Calculated properties

formula & space group & system & method & result & experiment \\
\hline
Cu2ZnIn2S5 & I-42d & neutral Cu vacancy & r2SCAN+rVV10 & change of the net moment by a vacancy 0.00 μB & - \\
Ra2Pb(AsO4)2 & R-3m & (10-11) surface & r²SCAN & ionization potential 5.1 eV & - \\
B20 PtAl (100) & - & - & RPBE & adsorption energy of H by RPBE -0.091 eV; adsorption energy of CO by RPBE -1.07 eV; adsorption energy of H less that of CO by RPBE 0.98 eV & - \\
orthorhombic LaRhGa$_{3}$ & Cmcm & - & r²SCAN & net moment 0.0 μB per atom & - \\
SrSCl & Cmce & - & r²SCAN & calculated least direct gap 2.68 eV & - \\
orthorhombic LiSH & Pcca & - & r2SCAN+rVV10 & density 1.44 g/cm³; energy above competing phases -27 meV/atom; cohesive energy 3.21 eV/atom & LiSH (P42/mmc): density = 1.38 g/cm³ \\
tetragonal ordered Cd$_{0.5}$Zn$_{0.5}$SiAs$_{2}$ & I$\bar{4}$ & Ge incorporated on the As sublattice & r2SCAN, against HSE06's band edges & defect's donor level, below the conduction-band bottom 1.65 eV; defect's acceptor level, above the valence-band top 0.53 eV; defect's deepest level, from the nearer band edge 0.53 eV & - \\
orthorhombic AgInS$_{2}$ & - & Ni incorporated on the In sublattice & the study of a defect (r2SCAN, against HSE06's band edges) & defect's formation energy in mid-gap, under the growth that favours it 0.86 eV & - \\
full-Heusler Co$_{2}$MnGe & - & - & r²SCAN & density 8.87 g/cm³; energy above competing phases -44 meV/atom; cohesive energy 4.40 eV/atom; states at Fermi level 0.31 per eV per atom & - \\
BiMoO4 & Cmcm & - & r²SCAN & density 7.54 g/cm³; energy above competing phases 8 meV/atom; cohesive energy 5.04 eV/atom; states at Fermi level 0.19 per eV per atom & - \\
KNbO3 & Amm2 & - & HSE & calculated least direct gap 4.36 eV & - \\
Ga5As3Te3 & Cm & - & HSE & calculated least direct gap 0.85 eV; calculated band gap with spin-orbit coupling 0.71 eV; density 5.44 g/cm³; energy above competing phases 27 meV/atom & - \\
orthorhombic Ca$_{5}$Ga$_{2}$N$_{4}$ & Cmce & - & GGA-PBEsol & bulk modulus 75 GPa & - \\
Mn4Fe2Ga3 & I4/mmm & - & r²SCAN & bulk modulus 107 GPa & - \\
magnesiochromite (MgCr$_{2}$O$_{4}$) & - & - & r²SCAN & volume 10 Å³ per atom & volume = 10.33 Å³/atom (diffraction) \\
monoclinic CuHg$_{2}$InSe$_{4}$ & Cm & - & the study of doping limits (r2SCAN, against HSE06's band edges) & n-type doping limit below the conduction-band bottom -0.421 eV; p-type doping limit above the valence-band top 0.33 eV & - \\